r2SCAN+U predicts that the lithium iron indium oxide Li3FeIn2O6 [C2/m] has a maximum atomic magnetic moment μ_max of 4.03 μB, a magnetisation μ0M of 0.00 T and an energy of the lowest non-ferromagnetic order relative to the ferromagnetic state of -3 meV per magnetic atom.
HSE gives Ag2MnGeS4 [I-4] a maximum atomic magnetic moment μ_max of 4.32 μB, a magnetisation μ0M of 0.00 T and an energy of the lowest non-ferromagnetic order relative to the ferromagnetic state of -3 meV per magnetic atom.
r²SCAN gives the sodium nickel oxide Na5Ni9O16 [P2/m] a maximum atomic magnetic moment μ_max of 1.56 μB, a magnetisation μ0M of 0.20 T, an unsigned degree of spin polarisation at EF of 80 % and an energy of the lowest non-ferromagnetic order relative to the ferromagnetic state of -66 meV per magnetic atom.
r²SCAN predicts that PrNiO3 [R-3c] (remark: 4f moments left out) has a maximum atomic magnetic moment μ_max of 0.98 μB, a magnetisation μ0M of 0.21 T, an unsigned degree of spin polarisation at EF of 100 % and an energy of the lowest non-ferromagnetic order relative to the ferromagnetic state of 14 meV per magnetic atom.
r²SCAN predicts that intermetallic GdZnSn [P63/mmc] (remark: the magnetic order is undecided) has a maximum atomic magnetic moment μ_max of 7.30 μB, a magnetisation μ0M of 1.26 T, an unsigned degree of spin polarisation at EF of 36 % and an energy of the lowest non-ferromagnetic order relative to the ferromagnetic state of 3.6 meV per magnetic atom.
r2SCAN+U predicts that the magnesium manganese oxide Mg2Mn3O8 [C2/m] has a maximum atomic magnetic moment μ_max of 2.63 μB, a magnetisation μ0M of 0.00 T and an energy of the lowest non-ferromagnetic order relative to the ferromagnetic state of -3 meV per magnetic atom.
Measurements on CrVO4 (Cmcm) find an ordered moment of 2.1 μB (CrVO4 type, for Cr, neutron diffraction). r2SCAN+U predicts that orthorhombic CrVO4 [Cmcm] has a maximum atomic magnetic moment μ_max of 2.38 μB, a magnetisation μ0M of 0.00 T and an energy of the lowest non-ferromagnetic order relative to the ferromagnetic state of -7.6 meV per magnetic atom.
r2SCAN+U predicts that Mg4FeO5 [C2/m] has a maximum atomic magnetic moment μ_max of 3.41 μB, a magnetisation μ0M of 0.00 T and an energy of the lowest non-ferromagnetic order relative to the ferromagnetic state of -3 meV per magnetic atom.
r2SCAN+U gives Sr2AgPb2FeO6 [Pnc2] a maximum atomic magnetic moment μ_max of 3.87 μB, a magnetisation μ0M of 0.00 T and an energy of the lowest non-ferromagnetic order relative to the ferromagnetic state of -212 meV per magnetic atom.
r²SCAN predicts that intermetallic Sc5ZrCu4 [P4/mmm] (remark: the magnetic order is undecided) has a maximum atomic magnetic moment μ_max of 0.25 μB, a magnetisation μ0M of 0.00 T, an unsigned degree of spin polarisation at EF of 0.00 % and an energy of the lowest non-ferromagnetic order relative to the ferromagnetic state of -2 meV per magnetic atom.
r²SCAN gives the niobium vanadium tin carbide NbVSnC [P-3m1] (remark: the magnetic order is undecided) a maximum atomic magnetic moment μ_max of 0.36 μB, a magnetisation μ0M of 0.00 T, an unsigned degree of spin polarisation at EF of 0.00 % and an energy of the lowest non-ferromagnetic order relative to the ferromagnetic state of -1 meV per magnetic atom.
r2SCAN+U predicts that the strontium vanadium oxide SrV3O9 [C2221] (remark: the magnetic order is undecided) has a maximum atomic magnetic moment μ_max of 0.37 μB, a magnetisation μ0M of 0.05 T and an energy of the lowest non-ferromagnetic order relative to the ferromagnetic state of 0.0 meV per magnetic atom.
r²SCAN gives the chromium nickel arsenide CrNiAs2 [P-3m1] a maximum atomic magnetic moment μ_max of 2.99 μB, a magnetisation μ0M of 0.00 T, an unsigned degree of spin polarisation at EF of 0.00 % and an energy of the lowest non-ferromagnetic order relative to the ferromagnetic state of -10 meV per magnetic atom.
r²SCAN gives intermetallic FeCo6 [C2/m] a maximum atomic magnetic moment μ_max of 2.96 μB, a magnetisation μ0M of 2.15 T, an unsigned degree of spin polarisation at EF of 69 % and an energy of the lowest non-ferromagnetic order relative to the ferromagnetic state of 174 meV per magnetic atom.
When MnTe (NiAs type, P63/mmc) is measured, the ordered moment is 5 μB (for Mn). r2SCAN+rVV10 predicts that MnTe [F-43m] has a maximum atomic magnetic moment μ_max of 4.34 μB, a magnetisation μ0M of 0.00 T and an energy of the lowest non-ferromagnetic order relative to the ferromagnetic state of -110 meV per magnetic atom.
r²SCAN predicts that intermetallic Mn12Fe17 [Fmm2] has a maximum atomic magnetic moment μ_max of 3.42 μB, a magnetisation μ0M of 0.00 T, an unsigned degree of spin polarisation at EF of 0.00 % and an energy of the lowest non-ferromagnetic order relative to the ferromagnetic state of -103 meV per magnetic atom.
r²SCAN predicts that the manganese palladium boride Mn2PdB [Cmcm] has a maximum atomic magnetic moment μ_max of 3.24 μB, a magnetisation μ0M of 0.00 T, an unsigned degree of spin polarisation at EF of 0.00 % and an energy of the lowest non-ferromagnetic order relative to the ferromagnetic state of -182 meV per magnetic atom.
r2SCAN+rVV10 gives AgTa2F12 [P-1] (remark: the magnetic order is undecided) a maximum atomic magnetic moment μ_max of 0.62 μB and a magnetisation μ0M of 0.06 T.
r²SCAN gives CuCrSnSe4 [Imma] a maximum atomic magnetic moment μ_max of 2.91 μB, a magnetisation μ0M of 0.00 T and an energy of the lowest non-ferromagnetic order relative to the ferromagnetic state of -16 meV per magnetic atom.
r²SCAN predicts that the strontium iridium oxide Sr2Ir3O8 [R-3m] (remark: the magnetic order is undecided) has a maximum atomic magnetic moment μ_max of 0.12 μB, a magnetisation μ0M of 0.06 T and an unsigned degree of spin polarisation at EF of 67 %.
r2SCAN+U predicts that the rubidium iron fluoride RbFeF4 [Pmmn] has a maximum atomic magnetic moment μ_max of 4.02 μB, a magnetisation μ0M of 0.00 T and an energy of the lowest non-ferromagnetic order relative to the ferromagnetic state of -83 meV per magnetic atom.
HSE gives the silver cobalt fluoride AgCoF5 [C2/c] a maximum atomic magnetic moment μ_max of 3.14 μB, a magnetisation μ0M of 0.00 T and an energy of the lowest non-ferromagnetic order relative to the ferromagnetic state of -28 meV per magnetic atom.
r2SCAN+U gives the manganese fluoride Mn7F16 [R-3] a maximum atomic magnetic moment μ_max of 4.16 μB, a magnetisation μ0M of 0.00 T and an energy of the lowest non-ferromagnetic order relative to the ferromagnetic state of -3 meV per magnetic atom.
HSE gives the gadolinium tin selenide Gd4SnSe3 [R-3m] (remark: the magnetic order is undecided) a maximum atomic magnetic moment μ_max of 7.16 μB, a magnetisation μ0M of 1.60 T and an energy of the lowest non-ferromagnetic order relative to the ferromagnetic state of 11 meV per magnetic atom.
Experiment gives Mn2Pd3 (phase not stated) an ordered moment of 4.3 μB (for Mn, neutron diffraction). r²SCAN gives Mn2Pd3 [I4/mmm] a maximum atomic magnetic moment μ_max of 4.08 μB, a magnetisation μ0M of 0.00 T, an unsigned degree of spin polarisation at EF of 0.00 % and an energy of the lowest non-ferromagnetic order relative to the ferromagnetic state of -151 meV per magnetic atom.
In experiments on Mn0.25TaS2 (alloy), the ordered moment is 4.2 μB (for Mn, 4.2 K). r²SCAN gives the manganese tantalum sulfide MnTa4S8 [P63/mmc] a maximum atomic magnetic moment μ_max of 4.12 μB, a magnetisation μ0M of 0.19 T, an unsigned degree of spin polarisation at EF of 17 % and an energy of the lowest non-ferromagnetic order relative to the ferromagnetic state of 10 meV per magnetic atom.
r2SCAN+U gives the cobalt gallium oxide CoGa2O4 [P4122] a maximum atomic magnetic moment μ_max of 2.59 μB, a magnetisation μ0M of 0.00 T and an energy of the lowest non-ferromagnetic order relative to the ferromagnetic state of -5 meV per magnetic atom.
r²SCAN gives ScMo2O6 [P42/mnm] a maximum atomic magnetic moment μ_max of 0.85 μB, a magnetisation μ0M of 0.34 T, an unsigned degree of spin polarisation at EF of 100 % and an energy of the lowest non-ferromagnetic order relative to the ferromagnetic state of 34 meV per magnetic atom.
r²SCAN predicts that intermetallic FeCo5Ga2 [P4/mmm] has a maximum atomic magnetic moment μ_max of 3.05 μB, a magnetisation μ0M of 1.37 T, an unsigned degree of spin polarisation at EF of 11 % and an energy of the lowest non-ferromagnetic order relative to the ferromagnetic state of 96 meV per magnetic atom.
r2SCAN+U predicts that RbYMnWO6 [P21] has a maximum atomic magnetic moment μ_max of 4.03 μB, a magnetisation μ0M of 0.00 T and an energy of the lowest non-ferromagnetic order relative to the ferromagnetic state of -4 meV per magnetic atom.
In the lab, Cu3Mo2O9 (P21/m) shows an ordered moment of 0.5 μB (monoclinic P2_1/m, for Cu, 1.6 K, neutron powder diffraction). r²SCAN gives Cu3Mo2O9 [P21/m] a maximum atomic magnetic moment μ_max of 0.69 μB, a magnetisation μ0M of 0.00 T and an energy of the lowest non-ferromagnetic order relative to the ferromagnetic state of -19 meV per magnetic atom.
r2SCAN+rVV10 predicts that the cesium molybdenum iodide Cs2MoI6 [Fm-3m] has a maximum atomic magnetic moment μ_max of 1.76 μB, a magnetisation μ0M of 0.06 T, an unsigned degree of spin polarisation at EF of 99 % and an energy of the lowest non-ferromagnetic order relative to the ferromagnetic state of 13 meV per magnetic atom.